First-principles data

1. Pb2ZrTiO6 (space group P4/mmm): r2SCAN (remark: without LO-TO splitting) highest zone-center phonon frequency 744 cm-1
2. GaAlO3 (space group R3m), biaxial ε_∥ = +1.6%, (11-20) plane: PBE hole mass (harmonic mean over directions) 0.775 m_e, energy relative to the unstrained cell 5.100 meV/atom, mean in-plane stress, positive in tension 5.116 GPa
3. GeHf2O6 (space group C2): PBE lowest optical phonon at the zone centre (negative if imaginary) 66.88 cm⁻¹
4. LiCoSc2 (space group Fm-3m), cell parameters taken from LiRhSc2: r2SCAN (remark: doubtful: differences from other cells or methods may come from unequal k-meshes, smearings or other settings) lowest optical phonon at the zone centre (negative if imaginary) 153.3 cm⁻¹
5. cubic LaAlO3 (space group Pm-3m), biaxial ε_∥ = -2%, (111) plane: HSE03 theoretical smallest direct gap 4.678 eV; vs experimental value: unstrained LaAlO3 (perovskite, R-3c): band gap = 5.6 eV
6. W3MoSe6Te2 (space group Pmm2), uniaxial strain ε = +2% along [001]: LDA (remark: doubtful: the k-points may have missed a band edge, or a crossing of bands) mean electron effective mass 0.61 m_e
7. cubic SrTiO3 (space group Pm-3m): PBEsol theoretical band gap 1.81 eV; vs experimental value: band gap = 3.2 eV (298 K)
8. CuI, sheet: LDA ionization energy 4.82 eV
9. EuNi3Al6 (space group Pmmn): PBE+U net magnetic moment 0.70 μB/atom
10. NbMoN2 (space group Pmm2), -3.6% biaxial strain in the (001) plane: PET-OMat-S (machine-learned potential) energy relative to the unstrained cell 64.72 meV/atom, mean in-plane stress, positive in tension -28.80 GPa
11. Zn2SeS (space group P-4m2), biaxial ε_∥ = +1%, (001) plane: HSE06 theoretical band gap 2.49 eV
12. As2Se3 (space group C2/m), biaxial ε_∥ = +4.5%, (100) plane: PBE+D3(BJ) lattice constant a 12.98 Å, lattice constant b 3.917 Å, lattice constant c 9.697 Å, density 5.270 g/cm³, mean distance to the nearest neighbour 2.544 Å, shortest distance from Se to its first shell of neighbours 2.447 Å; vs experimental value: As2Se3 (C2/m): a = 13.37, b = 3.73, c = 9.31 Å (powder, diffraction, on the paper's own axes); unstrained As2Se3 (amorphous): density = 4.63 g/cm³
13. Hf2CuAl3 (space group Cm), (001)-plane biaxial strain: -3%, cell clamped out of plane: PET-MAD-S 1.6 (machine-learned potential) energy relative to the unstrained cell 32.23 meV/atom, mean in-plane stress, positive in tension -11.10 GPa
14. WMo3 (space group Cmmm): PBE volume 15.8 Å³/atom
15. SiC (space group P3m1): GFN1-xTB (tight binding) volume 11.8 Å³/atom; vs experimental value: SiC (R3m): volume = 10.35 Å³/atom (diffraction)
16. MnFeCo3Pd3 (space group Pmmm): LDA (remark: doubtful) density of states within about 0.2 eV of the Fermi level 1.337 states/eV per atom, spin polarisation near the Fermi level 0.78 %
17. HfZrTiSe6, freestanding sheet, in-plane ε_xx = ε_yy = -0.75%: WC work function 5.25 eV
18. Hg2BrI (space group I4mm), (110)-plane biaxial strain: +3%, cell clamped out of plane: PBE0@PBE (remark: doubtful: the k-points may have missed a band edge, or a crossing of bands) theoretical smallest direct gap 3.827 eV
19. Sc2InAlO6 (space group R3), +2% biaxial strain in the (0001) plane, other dimensions held: r2SCAN mean electron effective mass 0.50 m_e
20. Ni6CuAl (space group P4/mmm): PBEsol net magnetic moment 0.26 μB/atom
21. Cs4BiTaBr12 (space group P-3m1): PW91 volume 39.9 Å³/atom
22. Sc3BSn (space group Pm-3m), on the lattice of Sc3BPb: PBEsol (remark: without LO-TO splitting) highest zone-center phonon frequency 484 cm-1
23. ReO3-type WO3, biaxial ε_∥ = +1.6%, (110) plane: PBE+rVV10L volume 14.3 Å³/atom; vs experimental value: unstrained WO3 (P21/c): volume = 13.22 Å³/atom (diffraction)
24. Zn6WTeN8 (space group Pm), uniaxial strain ε = +2.4% along [001]: PBEsol longest distance from N to its first shell of neighbours 2.073 Å, mean transverse strain -0.701 %
25. Ga5As3Sb2 (space group R3m), at a pressure of 2 GPa: PBE change in volume -3.452 %
26. Sc4Co4Ge7 (space group I4/mmm): PBE formation energy -0.62 eV/atom
27. BCT-ZnO: LDA (remark: doubtful: it includes the strain energy of another functional's geometry) energy relative to the wurtzite structure 36.59 meV/atom
28. Hf2Zr3CN4 (space group R-3m): SevenNet-l3i5 (machine-learned potential) bulk modulus 252 GPa
29. HfTi2SiO8 (space group C2/m), biaxial ε_∥ = +1%, (001) plane: PBE lattice constant a 9.151 Å, lattice constant b 6.046 Å, lattice constant c 4.569 Å, density 5.654 g/cm³, mean distance to the nearest neighbour 1.888 Å, shortest distance from Si to its first shell of neighbours 1.798 Å
30. LuBiAl2O6 (space group P4/mmm): PBEsol mean electron effective mass 0.41 m_e
31. CdHgSeTe (space group R3m): r2SCAN (remark: without LO-TO splitting) highest zone-center phonon frequency 158 cm-1
32. Sr2Hg4TlIn (space group R-3m), [0001] axis strained by -3.6%, remaining dimensions unchanged: MACE-MPA-0 (machine-learned potential) energy relative to the unstrained cell 6.420 meV/atom, uniaxial stress, positive in tension -2.179 GPa